Simulation summary

* P1 S3 Zn1 (R-3, #148), 2D sheet, 1-layer: SevenNet-l3i5+D3(BJ) (machine-learned potential) energy of cleavage 0.3 J/m^2
* Al1 Cu1 Te2, neutral Cu vacancy in a sheet, 36-atom cell, chemical potentials of the pure elements: r2SCAN+D3(BJ) defect formation enthalpy ΔH_f 0.1 eV
* Hf1 Se8 Ti2 V1 (P2/m, #10), 2D sheet, 1-layer: r2SCAN electron work function 5.7 eV
* Cl3 Co1 (R-3, #148), 2D sheet, 2 ML: r2SCAN+rVV10 ionization potential (IP) 7.2 eV
* NbCo2B2 (Cmc21): BLYP DOS within ~0.2 eV of E_F 0.739 states/eV per atom
* Mn1 Sb1 Ti1 (P4/nmm, #129), (001) facet, slab thickness = 6.0 Å: r2SCAN average nearest-neighbor distance ⟨d_NN⟩ 2.559 angstrom, slab thickness d between the centres of the outermost atoms 3.396 angstrom, separation of the closest pair of atoms 2.503 angstrom
* TiTaCr4 (F-43m), neutral Cr vacancy, 24-atom cell: HISS DOS within ~0.4 eV of E_F 0.487 states/eV per atom
* Ag3 Bi2 Cu1 O6 (Pc, #7): r2SCAN (remark: doubtful: the cell and its end members may not have kept one structure) enthalpy of mixing ΔH_mix from the Pc end members Ag2BiO3 and Cu2BiO3 10.65 meV atom⁻¹
* Cd1 Te3 Zn2 (C2221, #20), B at the Zn position (site 2 of 2), 1-in-8 replacement: PBEsol (remark: doubtful: it relaxed to a cell whose proportions differ from the given one's by over 8%) ΔE_sub 3.2 eV
* SrMn2F6 (P-31m), neutral F interstitial, 27-atom cell: HSE06 (remark: doubtful: the k-mesh, or the interpolation on it, may be too coarse) calculated HOMO-LUMO energy gap ΔE_HL 0.090 eV
* ordered Ga0.7Al0.3 (C2/m, #12): PBEsol lowest optical phonon frequency at Γ (imaginary shown as negative) 51.50 cm-1
* Co2 Fe1 Si1 (Fm-3m, #225), Ru at the Co position, 1-in-16 replacement: HSEsol DOS within ~0.4 eV of E_F 0.105 states/eV per atom, spin polarization near the Fermi level 99.75 %, largest single-site spin moment (m_max) 3.308 μB
* ordered In0.25Al0.75Sb (R3m, #160), (11-20) facet, slab thickness = 11.1 Å: HSE06 calculated lowest direct band-gap energy E_dir 1.474 eV
* Br1 O4 Tl1 (Pnma, #62): sX-LDA calculated band-gap energy 4.4 eV
* La6 P1 S5 (C2/m, #12), (010) facet, slab thickness = 18.6 Å: HSE06 (remark: doubtful: it includes the strain energy of another functional's geometry) specific surface energy 0.9 J/m^2
* Fe3 Si4 (C2/m, #12): SevenNet-l3i5 (machine-learned potential) arithmetic mean of the Voigt and Reuss shear moduli 59.91 GPa, E_VRH 159.9 GPa, Voigt-Reuss-Hill Poisson ratio ν_VRH 0.334, longitudinal sound speed in the polycrystalline material 6.731 km/s, speed of sound (shear waves, polycrystal) 3.358 km/s, θ_D from elastic constants 483.4 K
* Fe2 Ru1 Sc3 Si3 (Amm2, #38): PBEsol+DMFT largest lasting magnetic moment of any d shell in the paramagnetic regime 0.419 μB, largest instantaneous d-shell magnetic moment 1.762 μB, quasiparticle mass renormalisation 1.526
* Al2 Ge1 Ni5 (C2/m, #12), Cu at the Al position, 1-in-8 replacement: HLE17 (remark: doubtful: the average over energy may be far from the value at the Fermi level itself, and can even change the other way) DOS within ~0.4 eV of E_F 0.496 states/eV per atom
* Co1 Ga1 Hf1 Ni1 (F-43m, #216), (110) facet, slab thickness = 6.3 Å: HSE06 magnetic moment 0.3 Bohr magnetons per atom
* B2 Ir5 Mg2 Ti1 (P4/mbm, #127), Ag at the Ir position (4-fold site), 1-in-20 replacement: PBEsol ΔE_sub 2.1 eV
* Mo5 Nb5 W2 (C2/m, #12), Ta at the Nb position (next to 6 Mo, 6 Nb and 2 W), 1-in-15 replacement: r2SCAN cell parameter a 9.643 angstrom, b 4.525 angstrom, unit cell dimension c 9.666 angstrom, average distance from the impurity site to the 14 nearest atoms 2.976 angstrom, relative change in volume per atom -0.006 %
* Ag2F5 (C2/c): PBEsol DOS within ~0.4 eV of E_F 0.420 states/eV per atom
* Mn1 Sb4 Se7 (C2/m, #12): optB88-vdW (remark: not the ground state) largest single-site spin moment (m_max) 4.397 μB
* Cu9 Li1 Ni2 (P-3m1, #164): r2SCAN bulk modulus B 153 GPa
* AgP3O8 (C2/m), Cd substituting for Ag, 1 in 4: r2SCAN M_tot per cell 1 μB, largest single-site spin moment (m_max) 0.288 μB
* Co6 Fe1 Ga3 (P21/m, #11), (010) facet, slab thickness = 6.0 Å: HSE06 electron work function 4.5 eV
* HfRhCuAl (F-43m), (110) surface, 8.8 Å film: PBEsol DOS within ~0.2 eV of E_F 0.566 states/eV per atom
* spinel GeCu2O4 (I41/amd, #141): r2SCAN (remark: not the ground state) largest single-site spin moment (m_max) 0.695 μB [expt.: ordered moment 0.89 μB (for Cu, roughly, at 2 K, by neutron diffraction, on a powder)]
* Pt2 Si2 U1 (Fmmm, #69): PBEsol calculated HOMO-LUMO energy gap ΔE_HL 0.000 eV
* C3 V4 (R-3m, #166), (11-20) facet, slab thickness = 5.8 Å: HSE06 electron work function 3.9 eV
* Hf6 N5 (C2/m, #12), (110) facet, slab thickness = 13.7 Å: r2SCAN DOS within ~0.2 eV of E_F 0.393 states/eV per atom
* Al8 Hf1 Sc3 (Cm, #8), neutral Sc vacancy (next to 12 Al, 1 Hf and 3 Sc), 36-atom cell, chemical potentials of the pure elements: r2SCAN defect formation enthalpy ΔH_f 2.9 eV